DFT results

PBEsol+D4 gives GaBr2 (space group C2/m) (remark: doubtful: it relaxed to a cell whose proportions differ from the given one's by over 8%; without LO-TO splitting) a top zone-centre optical mode of 309 cm^-1. r²SCAN gives NaB2NbO6 (space group R-3) (remark: without LO-TO splitting) a top zone-centre optical mode of 1222 cm^-1. r²SCAN predicts that Ga2SSeTe2Zn (space group P1) (under biaxial strain of +0.8% in the (100) plane) (remark: without LO-TO splitting) has a top zone-centre optical mode of 314 cm^-1. r²SCAN predicts that InTaO4 (indium orthotantalate) (space group C2/m) (in the InVO4 lattice) (remark: without LO-TO splitting) has a top zone-centre optical mode of 1040 cm^-1. Measurements on unstrained InTaO4 (P2/c) find a highest zone-centre phonon of 829 cm⁻¹ (powder, Raman scattering). GGA-PBEsol predicts that V (vanadium metal) (space group P6/mmm) (remark: without LO-TO splitting) has a top zone-centre optical mode of 268 cm^-1. GGA-PBEsol predicts that Al2PdPtZr2 (space group P-6m2) (remark: without LO-TO splitting) has a top zone-centre optical mode of 316 cm^-1. HISS gives Mg2La2Pd (space group I4/mmm) (on the lattice of Mg2Sc2Pd) (remark: without LO-TO splitting) a top zone-centre optical mode of 303 cm^-1. DFT-LDA predicts that CaCdSi (space group P63/mmc) (remark: without LO-TO splitting) has a top zone-centre optical mode of 301 cm^-1. PET-OMAD-S (machine-learned potential) gives VW2CN2 (space group C2) (remark: without LO-TO splitting) a top zone-centre optical mode of 726 cm^-1. GGA-PBEsol gives CdIn2S4 (cadmium thioindate) (space group P-42m) (remark: without LO-TO splitting) a top zone-centre optical mode of 314 cm^-1. As measured, CdIn2S4 (spinel, Fd-3m) has a highest zone-centre phonon of 366 cm⁻¹ (300 K, A1g, Raman). GGA-PBEsol gives Cu4KNb2S8Tl (space group Pm) (under biaxial strain of +2% in the (100) plane) (remark: without LO-TO splitting) a top zone-centre optical mode of 443 cm^-1. HSE gives ScNbO4 (scandium orthoniobate) (space group Cmc21) (under biaxial strain of +2.4% in the (001) plane) (remark: without LO-TO splitting) a top zone-centre optical mode of 970 cm^-1. HSE06+D3 predicts that CuAu-ordered copper aluminum selenide (uniaxial strain ε = -1.6% along [110]) (remark: doubtful: the cell may not be fully relaxed; without LO-TO splitting) has a top zone-centre optical mode of 385 cm^-1. HSE gives 2H-AlAuO2 (remark: without LO-TO splitting) a top zone-centre optical mode of 813 cm^-1. r²SCAN predicts that CdMgSe3Zn (space group P3m1) (remark: without LO-TO splitting) has a top zone-centre optical mode of 303 cm^-1. SevenNet-l3i5 (machine-learned potential) gives Pb6Bi3IBr2 (space group C2/m) (remark: without LO-TO splitting) a top zone-centre optical mode of 76 cm^-1.